## Li3Ti8O16 in P-4m2, under uniaxial strain of -1.5% in the [001] direction
GFN1-xTB (tight binding) results
volume per atom: 8.5 Å³/atom

## ordered WSe0.25Te1.75 in P3m1, under uniaxial strain of -2% in the [1-100] direction
revTPSS results
calculated minimum direct band gap: 0.726 eV

## ordered Ge0.25Si0.75C in P3m1
GFN1-xTB (tight binding) results
volume per atom: 11.7 Å³/atom

## Al8P3As5 in Pm, -3.6% uniaxial strain along [001], other dimensions held
HSE06@PBE results
calculated bandgap: 1.75 eV

## Ni in Fm-3m
GGA-PBEsol results
volume per atom: 10.4 Å³/atom
measured: volume = 10.94 Å³/atom (diffraction)

## ordered Hg0.5Mg0.5S in P3m1
PET-OMat-S (machine-learned potential) results
volume per atom: 25.0 Å³/atom

## ε-iron monosilicide in P2_13, under uniaxial strain of -1.6% in the [111] direction
GGA-PBEsol results
remark: without LO-TO splitting
top zone-centre optical mode: 496 cm⁻¹
measured: unstrained FeSi (cubic B20, P213): highest zone-centre phonon = 436 cm⁻¹ (Raman scattering)

## TaMoN2 in P-3m1
GGA-PBE results
D(E) averaged from about 0.2 eV below to about 0.2 eV above EF: 0.402 states/eV per atom

## high-temperature clinoenstatite (magnesium metasilicate)
GGA-PBEsol results
hole conductivity effective mass (directional harmonic mean): 3.323 m₀

## K6ZnS4 in P63mc, +0.75% uniaxial strain along [11-20]
GGA-PBEsol results
volume per atom: 28.2 Å³/atom

## ordered Hf0.5Ti0.5Si in Pmc2_1, under uniaxial strain of -2.4% in the [100] direction
CHGNet 0.3.0 (machine-learned potential) results
volume per atom: 16.1 Å³/atom

## NaAs2 in Fd-3m
PBEsol+D3(BJ) results
remark: doubtful
D(E) averaged from about 0.2 eV below to about 0.2 eV above EF: 0.263 states/eV per atom

## SnZn3O4 in Cm
DFT-LDA results
remark: doubtful: it includes the strain energy of another functional's geometry
formation energy per atom: -1.49 eV/atom

## SiO2 in Fddd
BLYP results
hole conductivity effective mass (directional harmonic mean): 2.463 m₀

## cubic lead titanate, at a pressure of 2.5 GPa
CHGNet 0.3.0 (machine-learned potential) results
remark: without LO-TO splitting
top zone-centre optical mode: 415 cm⁻¹
measured: PbTiO3 (tetragonal perovskite, P4mm) at ambient pressure: highest zone-centre phonon = 626.8 cm⁻¹ (ceramic, 300 K, unpolarised Raman)

## ZnSnO3 in R3c
rigid-ion Morse (force field) results
volume per atom: 11.0 Å³/atom

## zirconium nitride in P6_3/mmc, (0001) in-plane biaxial strain of -1.5%
CHGNet 0.3.0 (machine-learned potential) results
strain energy: 6.347 meV per atom
average in-plane normal stress (+ tensile, − compressive): -5.114 GPa

## In2NSb in R3m, -0.75% uniaxial strain along [11-20]
GGA-PBEsol results
remark: doubtful
⟨vF⟩: 5.205 10⁵ m/s

## TlFeSi2O6 in C222
PBE+U results
net spin moment: 0.00 μ_B/atom

## FeCd13 in C2/m, under uniaxial strain of -1.5% in the [010] direction
GGA-PBEsol results
maximum distance from Cd to its first-shell neighbors: 3.595 Å
average lateral strain: 0.602 %

## ordered Mg0.5Cd0.5Se in R3m
HSE results
calculated minimum direct band gap: 2.224 eV

## GaSi3 in Fm-3m
GGA-PBE results
volume per atom: 15.7 Å³/atom

## TaWNi6 in P-6m2
EAM (force field) results
remark: without LO-TO splitting
top zone-centre optical mode: 297 cm⁻¹

## ZrNbO4 in P-4m2, (001)-plane biaxial strain: +1.5%, cell clamped out of plane
PET-MAD-S 1.6 (machine-learned potential) results
strain energy: 9.234 meV per atom
average in-plane normal stress (+ tensile, − compressive): 8.903 GPa